With r²SCAN+rVV10, we obtain for ZnAl₃Sb₄ in P4̄3m a volume of 29 Å³/atom.

With r²SCAN, from the optical spectrum, we obtain for SrPb3 in Pm-3m a plasma energy of the free electrons of 4.36 eV.

With r²SCAN, we obtain for CuAl₃P₂S₂ in Pmn2₁ (temperature: 300) a lattice thermal conductivity in its best direction at 300 K by the Boltzmann equation in r2SCAN of 10.62 W/(m K), a lattice thermal conductivity in its worst direction at 300 K by the Boltzmann equation in r2SCAN of 7.94 W/(m K), a ratio of the best direction's lattice thermal conductivity to the worst's at 300 K by the Boltzmann equation in r2SCAN of 1.34, a mean lattice thermal conductivity with one isotope of each element at 300 K by the Boltzmann equation in r2SCAN of 9.15 W/(m K), a mean width of the phonons, as a share of their frequency, at 300 K by the Boltzmann equation in r2SCAN of 1.4 % and a share of the lattice thermal conductivity that is tunnelling between modes at 300 K by the Boltzmann equation in r2SCAN of 2 %.

Calculations on AsTeI in P21/m (gap: HSE06, wavelength: 589, thickness: 500) with an independent-particle absorption spectrum (r²SCAN+D4, shifted to HSE06's gap) yield a computed height of the onset of absorption above the band gap of 0.06 eV, a spread of the onset of absorption between polarisations of 0.23 eV, an absorption coefficient at 589 nm of 30.37 per μm, a limiting solar efficiency of a film 500 nm thick of 31.3 %, a refractive index at 589 nm of 5.20 and a birefringence at 589 nm of 2.262.

Measurements on KPF6 (Pa-3) find a volume of 14.32 Å³/atom (diffraction). Calculations on KPF₆ in R3̄ with r²SCAN+rVV10 yield a volume of 12 Å³/atom.

Calculations on RbK₂Li(SO₄)₂ in P3̄m1 with r²SCAN yield a net magnetic moment of 0.0 μB/atom.

Calculations on TiMoSn in Cmcm with r²SCAN yield a volume of 18 Å³/atom.

With PBE, from the optical spectrum, we obtain for Ta2W5Ru in P4/mmm (wavelength: 633, thickness: 10) a plasma energy of the free electrons of 4.50 eV.

Calculations on TbPO₄ in Cmcm with PET-OMat, Reuss's bound at 300 K (on a structure that the potential relaxed and DFT didn't) yield a Reuss bulk modulus at 300 K by a learned potential of 105 GPa.

Calculations on Sr₂Si₂I in P6₃/mmc with r²SCAN+rVV10 yield a density of 4.21 g/cm³, an energy above competing phases of 36 meV/atom, a cohesive energy of 3.90 eV/atom and a states at Fermi level of 0.35 per eV per atom.

Calculations on AgMgF₅ in C2/c with r²SCAN with independent particles and HSE06's gap, where absorption reaches 1 per μm yield a photon energy at which absorption reaches 1 per μm of 3.36 eV.

Calculations on NaScTi₂O₆ in Pmn2₁ with HSE yield a computed least direct gap of 4.30 eV and a density of 4.16 g/cm³.

With r²SCAN, we obtain for Ge₂ON₂ in Cmc2₁ a net magnetic moment of 0.0 μB/atom.

With r²SCAN+rVV10, we obtain for Rb2NaGaSb2 in Ibam a net magnetic moment of 0.0 μB/atom.

With r²SCAN, we obtain for As₄SeS₄ in C2/c a formation energy of -0.1 eV/atom.

Experiment gives Zr5Te4 (I4/m) a volume of 24.74 Å³/atom (293 K, diffraction). With r²SCAN, we obtain for Zr₅Te₄ in I4/m a volume of 25 Å³/atom.